Calculated properties

At the r²SCAN level, monoclinic Ti2Ir3Al in C2/m shows a bulk modulus of 245 GPa.
At the r²SCAN level, monoclinic Ba3Si2Se2 in P2_1/m shows a volume of 34.8 Å³/atom.
According to r²SCAN, Sr5CaIr4O18 in Pc has a formation energy of -1.85 eV/atom.
According to r²SCAN, the (1 1 1) face of cubic TiNi12In2Ga13 in F-43m (remark: on the Ni side of (111), next to Ni) has an energy of CH4's fragments side by side in r2SCAN of 1.20 eV.
At the r²SCAN+U level, the (11-20) face of rhombohedral CoAl3O6 in R3 (spin polarization neglected) shows a surface energy of 2.36 J/m2.
According to a learned potential, harmonic, on a structure that the potential relaxed and DFT didn't, monoclinic CaNdNiTaO6 in Pc has a lowest optical phonon at Γ (negative if imaginary) by a learned potential of 79 cm⁻¹, a highest phonon at Γ without the LO shift by a learned potential of 787 cm⁻¹, a lowest phonon among the waves that double the cell (negative if imaginary) by a learned potential of 62 cm⁻¹, a most imaginary phonon (negative, or 0 if there is none) by a learned potential of 0 cm⁻¹, a top of the phonon spectrum by a learned potential of 789 cm⁻¹ and a mean phonon frequency by a learned potential of 333 cm⁻¹.
At the r²SCAN level, trigonal Mg4V2O9 in P-3c1 shows a density of 3.83 g/cm³, an energy above competing phases of 70 meV/atom and a cohesive energy of 5.57 eV/atom.
According to r²SCAN, ZnGeO3 in P3112 has a shear modulus of 57 GPa and a Young's modulus of 154 GPa.
At the r²SCAN level, orthorhombic V4AlSi2As5 in Cmm2 shows a shear modulus of 112 GPa and a Young's modulus of 266 GPa.
According to HSE06, trigonal BaBAsO5 in P3_121 (carriers: electrons) has an electron mass in HSE06, in the lightest direction of 0.49 mₑ, an electron mass in HSE06, in the heaviest direction of 0.61 mₑ, an assured density-of-states mass of the electrons in HSE06 of 0.51 mₑ, a complexity factor of the electrons in HSE06 of 1, an assured complexity factor of the electrons in HSE06 of 1 and a least vertical distance from the electrons' band to the next, near its edge, in HSE06 of 1.45 eV.
According to r²SCAN, trigonal Bi2WO6 in P321 has a formation energy of -1.78 eV/atom. In the lab, Bi2WO6 (Pca21) shows a formation enthalpy of -1441 kJ/mol (oxide-melt solution calorimetry).
According to r²SCAN+rVV10, tetragonal MnTe in P4/nmm has a magnetic moment of 0.00 μB/atom.
At the r²SCAN level, the (0 1 1) face of orthorhombic MnNiSn in Cmcm shows a surface energy of 1.11 J/m2.
At the r²SCAN level, triclinic CdTi4(AsO4)6 in P-1 shows an electronic permittivity by r2SCAN of 3.88.
According to r²SCAN, tetragonal Mg3ScHf8Ti4N16 in I4/mmm has a theoretical band gap of 0.00 eV.
According to r²SCAN, the (0 1 0) face of orthorhombic InVO4 in Cmcm has a surface energy of 0.87 J/m2.
According to HSE06, orthorhombic Cs2HfO3 in Cmcm has a volume of 21.7 Å³/atom.
At the r²SCAN level, rhombohedral Li3InV2O8 in R3 shows a theoretical least direct gap of 3.67 eV.
According to r²SCAN, hexagonal Ti5Ta3Al2B8C2 in P6_3/mmc has a volume of 10.8 Å³/atom.
According to r²SCAN+rVV10, hexagonal BaNd18Te21 in P-62m (remark: 4f moments left out) has a magnetic moment of 0.00 μB/atom.
At the r²SCAN level, Zr3Si2As4 in Pmmn shows a magnetic moment of 0.00 μB/atom.
According to r²SCAN, Zn4PoSe3 in I-42m has a density of 5.94 g/cm³ and a cohesive energy of 2.64 eV/atom.
According to r²SCAN+rVV10, tetragonal La11Se in P4/nmm has a volume of 37.7 Å³/atom.
According to r²SCAN, the (3 1 0) face of orthorhombic MnOs2 in Cmcm has a surface energy of 2.79 J/m2.
According to r²SCAN+rVV10, the (11-21) face of hexagonal HgXe35 in P-6m2 has a surface energy of 0.07 J/m2.
According to r²SCAN+rVV10, the (111) surface of PtCuZn2 in I4/mmm has a surface energy of 1.74 J/m2.
At the the study of a defect in DD-RSH-CAM (with r²SCAN's lattice and size correction) level, hydrogen in an interstitial position in wurtzite BN shows a defect's donor level by DD-RSH-CAM, below the conduction-band bottom of 3.17 eV, a defect's acceptor level by DD-RSH-CAM, above the valence-band top of 4.21 eV, a defect's deepest level by DD-RSH-CAM, from the nearer band edge of 3.17 eV and a formation energy of interstitial H⁺ at the valence-band top, from H2 gas, by DD-RSH-CAM of 1.67 eV.
According to r²SCAN, orthorhombic CsThSnP3 in Cmcm has a magnetic moment of 0.00 μB/atom.
According to r²SCAN, the (20-1) surface of TmZrGa4 in C2/m has a surface energy of 1.33 J/m2.
At the r²SCAN+U level, rhombohedral Ra3Mo2O9 in R-3c shows a static dielectric constant of 16.5.
At the r²SCAN level, rhombohedral NaSr3CdAsS3 in R3m shows a magnetic moment of 0.00 μB/atom.
According to r²SCAN+rVV10, Bi4Si3Se12 in I-43d has a bulk modulus of 24 GPa.